Calculated properties

VSb3Se8 (R-3m, rhombohedral), 2D form, 2-layer stack; rVV10 (remark: doubtful); mean density of states in a window of roughly ±0.2 eV centred on EF: 0.450 states/eV per atom; electron spin polarization in an energy window around EF: 31.52 %
Ni4S, (001) slab, slab thickness of about 10 Å; DFT (r2SCAN); mean density of states in a window of roughly ±0.2 eV centred on EF: 1.097 states/eV per atom
ZrTa2C (Cmmm, orthorhombic), (100) facet, 7.2-Å-thick slab; PBEsol+SOC; mean density of states in a window of roughly ±0.2 eV centred on EF: 0.994 states/eV per atom
ScPdAuAg (I-4m2, tetragonal); DFT (r2SCAN); lattice parameter along the a axis: 4.066 Å; length of lattice vector c: 8.223 Å
Pd3Cu2In (C2/m), Mg substituting for In, 1 in 6; DFT (r2SCAN); mean density of states in a window of roughly ±0.4 eV centred on EF: 0.276 states/eV per atom
Ba3SrMg4Ag4 (Amm2, orthorhombic); DFT (r2SCAN); heat of formation: -0.19 eV/atom
Hf2ZrC2N (P-3m1, trigonal), (11-20) facet, 6.5-Å-thick slab; DFT (r2SCAN); surface energy σ: 3.40 J m-2
Zr3Mn2Zn (P4/mmm, tetragonal), (110) facet, 9.0-Å-thick slab; MS1; total magnetic moment per atom: 0.43 μB/atom
Mn2Ni12AlCd (I4/mmm, tetragonal); DFT-PBEsol; calculated band-gap energy: 0.00 eV
FeTa2O6 (C2/m, monoclinic); MACE-MPA-0 (machine-learned potential); volume: 12.9 Å³/atom; vs lab value: FeTa2O6 (P42/mnm): volume 11.52 Å³/atom (diffraction)
CsHSe (P21/m, monoclinic); hybrid DFT (HSE06); heat of formation: -0.80 eV/atom; vs lab value: CsHSe (Pm-3m): formation enthalpy -36.7 kcal/mol (298 K)
BaSr2Mg2As4 (C2/m); PBEsol+D3(BJ) (remark: doubtful: it includes the strain energy of another functional's geometry); heat of formation: -0.97 eV/atom
MgSc2Sn (P4/mmm), neutral Sc-on-Sn antisite, 32-atom cell, from the pure elements; DFT-PBEsol; formation enthalpy: 2.61 eV
rhombohedral perovskite LaNiO3, (11-20) facet, 10.8-Å-thick slab; PBEsol+DMFT; largest paramagnetic-state d-shell local moment at long times: 0.718 μB; maximum equal-time d-shell moment: 1.349 μB; quasiparticle mass enhancement: 3.841
ScPdAu4 (C2/m, monoclinic), (010) facet, 12.9-Å-thick slab; r2SCAN+D3(BJ)-ATM; electron work function: 4.79 eV
AcYTl2Se4 (P2/m, monoclinic), neutral antisite Y on the Tl sublattice (site 1 of 2), periodic cell with 32 atoms; DFT-PBEsol; calculated largest energy gap near the Fermi level: 1.121 eV; calculated gap between the highest occupied and lowest unoccupied levels: 0.000 eV